DFT results

When TaNbCo2Si2 (space group P-4m2) (+1.5% biaxial strain in the (001) plane, other dimensions held) is calculated with GGA-PBEsol, the lowest zone-center optical phonon frequency (negative if imaginary) is 144.2 cm⁻¹.
When In4GaP4As (space group I-4m2, tetragonal) (under an applied pressure of 0.5 GPa) is calculated with HSE, the ΔV/V0 is -0.704 %.
We ran HSE on B2NP (space group R3m, rhombohedral) and found that its calculated band gap is 0.97 eV.
We ran r²SCAN on Li2TlAsBr6 (space group R-3, rhombohedral) (at the lattice parameters of Li2TlSbBr6) and found that its lowest zone-center optical phonon frequency (negative if imaginary) is 20.68 cm⁻¹.
We ran MACE-MPA-0 (machine-learned potential) on Ta2VMnCo2 (space group C2/m, monoclinic) (remark: without LO-TO splitting) and found that its highest-frequency Γ mode without LO–TO splitting is 257 cm⁻¹.
We ran r²SCAN on Cd2Be2S3Se (space group R3m, rhombohedral) (remark: doubtful: two programs disagree under PBEsol) and found that its double refraction (ne − no) is 0.088.
When Pb5SnTe6 (space group C2/m, monoclinic) (biaxially strained by +1.5% in the (100) plane) is calculated with PET-MAD-S 1.6 (machine-learned potential), the lowest zone-center optical phonon frequency (negative if imaginary) is -25.06 cm⁻¹.
We ran PET-MAD-S 1.6+D3(BJ) (machine-learned potential) on Ba3Al2MoO9 (space group P-3m1) and found that its single-crystal elastic constant C44 is 61.89 GPa, its highest zone-center phonon frequency of the computed cell is 746.7 cm⁻¹, its isotropic Poisson ratio (VRH) is 0.291, its aggregate compressional wave velocity VP is 6.242 km/s, its transverse acoustic velocity vT in polycrystalline form is 3.388 km/s and its θD from elastic constants is 488.5 K.
We ran rigid-ion Morse (force field) on Sr3SiO5 (space group I4/mcm, tetragonal) and found that its atomic volume is 14.7 Å3/atom. As measured, Sr3SiO5 (P4/ncc) has a volume of 14.45 Å³/atom (diffraction).
When Pd2Ag2Al (space group I4/mmm, tetragonal) is calculated with PET-OMat-S (machine-learned potential), the single-crystal elastic constant C44 is 53.94 GPa, the isotropic Poisson ratio (VRH) is 0.346, the aggregate compressional wave velocity VP is 4.217 km/s, the transverse acoustic velocity vT in polycrystalline form is 2.046 km/s and the θD from elastic constants is 271.9 K.
We ran vdW-DF-C09 on TiIrRuCu (space group Pmmm, orthorhombic) and found that its atomic volume is 13.4 Å3/atom.
We ran DFT-LDA on LiRbK2OI2 (space group I4mm) and found that its effective mass of electrons is 0.32 mₑ.